DFT results

Q: What does MACE-MPA-0 (machine-learned potential) give for AlInNSb (space group Pmm2) (remark: doubtful: it relaxed to a cell whose proportions differ from the given one's by over 8%)?
A: The cell volume per atom is 20.8 Å³/atom.

In the lab, unstrained Bi4O12Ti3 (Fmmm) shows a volume of 12.97 Å³/atom (diffraction).
Task: estimate the PET-OMat-S (machine-learned potential) result for Bi₄O₁₂Ti₃ (space group C2/m) (-0.8% (001) biaxial strain).
Answer: cell volume per atom 13.3 Å³/atom

Q: What does AM05 give for Ni₃Pt (space group C2/m) (NSP calculation)?
A: The cell volume per atom is 11.6 Å³/atom.

Task: estimate the rVV10 result for Ge2Sc2Te5 (space group P-3m1) (+2% uniaxial strain along [1-100]).
Answer: cell volume per atom 30.1 Å³/atom

Q: What does DFT (PBEsol) give for Ta₂Zr (space group I4/mmm) (-3% axial strain in the [001] direction)?
A: The cell volume per atom is 19.0 Å³/atom.

Q: What does PET-OMAD-S (machine-learned potential) give for Sn4GeS3Te2 (space group R3m) (-1% biaxial strain in the (0001) plane)?
A: The cell volume per atom is 25.1 Å³/atom.

Measurements on Li2Te (Fm-3m) find a volume of 22.93 Å³/atom (diffraction).
Q: What does RPBE give for antifluorite Li₂Te?
A: The cell volume per atom is 24.0 Å³/atom.

Task: estimate the DFT (PBE) result for F₆NbZr (space group Fm-3m) (+1% (111) biaxial strain).
Answer: cell volume per atom 18.3 Å³/atom

Q: What does PET-OMAD-S (machine-learned potential) give for AsGaPSb (space group R3m)?
A: The cell volume per atom is 26.6 Å³/atom.

Q: What does DFT-LDA give for BGaNP (space group P-6m2) (pressure: 1 GPa)?
A: The cell volume per atom is 14.6 Å³/atom.

Q: What does SCAN give for Hg₂SeTe (space group P3m1)?
A: The cell volume per atom is 31.7 Å³/atom.

Task: estimate the PBE+U result for CuO₄Se (space group Cmcm).
Answer: cell volume per atom 12.6 Å³/atom

Task: estimate the SevenNet-0 (machine-learned potential) result for Br₆CsRbSn₂ (space group P4/mmm).
Answer: cell volume per atom 40.6 Å³/atom

Task: estimate the DFT (PBEsol) result for Ge₃O₈Si (space group P2/m) (+0.8% (010) biaxial strain).
Answer: cell volume per atom 9.2 Å³/atom

Q: What does PET-OMAD-S (machine-learned potential) give for As₃Ga₂In (space group P3m1)?
A: The cell volume per atom is 24.6 Å³/atom.

Task: estimate the r2SCAN meta-GGA result for YScAl2O6 (space group P-3m1).
Answer: cell volume per atom 11.1 Å³/atom

Task: estimate the DFT (PBEsol) result for K2CoI4 (space group P21/m) (-0.8% biaxial strain in the (001) plane).
Answer: cell volume per atom 38.7 Å³/atom

Task: estimate the MACE-MPA-0 (machine-learned potential) result for PbSSeZn (space group R3m).
Answer: cell volume per atom 29.3 Å³/atom

Task: estimate the DFT (PBEsol) result for MoW (space group Cmmm) (+0.5% axial strain in the [001] direction).
Answer: cell volume per atom 15.6 Å³/atom

Task: estimate the SevenNet-0 (machine-learned potential) result for HfS₁₀Zr₄ (space group I4/m).
Answer: cell volume per atom 20.5 Å³/atom

Measurements on unstrained C (Fd-3m) find a volume of 5.67 Å³/atom (323 K, diffraction).
Task: estimate the PBE+D3 result for diamond (C) (-2% (001) biaxial strain).
Answer: cell volume per atom 5.5 Å³/atom

In the lab, Ti (Im-3m) shows a volume of 17.68 Å³/atom (298 K, diffraction).
Task: estimate the DFT-LDA result for β-Ti.
Answer: cell volume per atom 16.0 Å³/atom

Task: estimate the MACE-MPA-0 (machine-learned potential) result for CoFeReTi (space group P4mm) (remark: doubtful: it relaxed to a cell whose proportions differ from the given one's by over 8%).
Answer: cell volume per atom 13.1 Å³/atom

Q: What does PET-MAD-S 1.6+D3(BJ) (machine-learned potential) give for BaHf₂O₆Sr (space group P4/mmm) (-3% (001) biaxial strain)?
A: The cell volume per atom is 13.5 Å³/atom.